Calculated properties

* TaMo2Se2Te4 in P3m1: rev-vdW-DF2 average volume per atom 26 Å³ per atom
* Ca3MgB16 in Pm: GGA-PBEsol average volume per atom 9 Å³ per atom
* Si3GeSn2 in P3m1, -3% biaxial strain in the (0001) plane: PET-OMat-S (machine-learned potential) average volume per atom 25 Å³ per atom
* C18Br6 in Fdd2, No. 43, under 4.5 GPa: HSE06+D3(BJ) average volume per atom 16 Å³ per atom; vs experiment: C18Br6 (Fdd2) at ambient pressure: volume = 19.28 Å³/atom (150 K, diffraction)
* Hf4BN3 in Pm-3m, No. 221: vdW-DF3-opt1 average volume per atom 12 Å³ per atom
* Ta2WN3 in P3, No. 143: PET-OMAD-S (machine-learned potential) average volume per atom 11 Å³ per atom
* MnO4 in P2/m, No. 10, spin polarization neglected: rev-vdW-DF2 average volume per atom 10 Å³ per atom
* AgCu2In5 in Cm, No. 8, (001) in-plane biaxial strain of -1.6%: HSE12 average volume per atom 21 Å³ per atom
* TiHfCr in Imma, No. 74: r²SCAN average volume per atom 17 Å³ per atom
* VPd7 in I4/mmm: r²SCAN average volume per atom 15 Å³ per atom
* AgCu3Zn4 in P4/mmm, No. 123, +1.5% uniaxial deformation along [001]: LDA average volume per atom 12 Å³ per atom
* WRu in Pm-3m, No. 221: GGA-PBEsol average volume per atom 15 Å³ per atom
* Ag2SbAlTe4 in C2, No. 5: GGA-PBEsol (remark: doubtful: it relaxed to a cell whose proportions differ from the given one's by over 8%) average volume per atom 33 Å³ per atom
* SrAg5 in F-43m, No. 216: GGA-PBEsol average volume per atom 20 Å³ per atom; vs experiment: SrAg5 (P6/mmm): volume = 21.29 Å³/atom (diffraction)
* SiPtGe in Pnma, No. 62: GGA-PBEsol average volume per atom 17 Å³ per atom
* TaTiNbMo5 in I4mm: r²SCAN average volume per atom 16 Å³ per atom
* Ta2W3C2N3 in Amm2, No. 38: r²SCAN average volume per atom 11 Å³ per atom
* KCdCO3H in P-6m2, No. 187: LDA average volume per atom 13 Å³ per atom
* GdNbO4 in C2/c, No. 15, (001) in-plane biaxial strain of +1%: GGA-PBEsol average volume per atom 13 Å³ per atom
* CsKGe2P2 in P3m1, No. 156: LAK average volume per atom 28 Å³ per atom
* Mg2Y3 in P4/mmm, No. 123, under 6 GPa: MEAM (force field) average volume per atom 25 Å³ per atom
* Pt2Pd3 in I4/mmm, No. 139: HSE average volume per atom 15 Å³ per atom
* RbHg4Bi3 in P4/mmm, No. 123: SevenNet-l3i5 (machine-learned potential) average volume per atom 35 Å³ per atom
* Zr6CrSb2 in P-62m, -0.5% uniaxial strain along [1-100]: r²SCAN average volume per atom 22 Å³ per atom
* MgSc2HfN4 in P2/m, No. 10: GGA-PBEsol average volume per atom 11 Å³ per atom
* In3Ag2Co2Sb3 in P3m1, No. 156, under 4 GPa: HSE12s average volume per atom 20 Å³ per atom
* Ca3HgO in Pm-3m, No. 221: optB86b-vdW average volume per atom 22 Å³ per atom
* Ti2PtNiGe2 in R3m: SCAN average volume per atom 16 Å³ per atom
* NiIn5 in I4/mcm, No. 140, (001) in-plane biaxial strain of +1.5%: r²SCAN average volume per atom 23 Å³ per atom
* Zn4P2ClI in R-3m, No. 166: GGA-PBEsol average volume per atom 19 Å³ per atom
* LaNi2C4 in I4_1/amd, No. 141: r²SCAN average volume per atom 11 Å³ per atom
* TcPt3O6 in Cmmm, No. 65, (010) in-plane biaxial strain of -3%: r²SCAN average volume per atom 11 Å³ per atom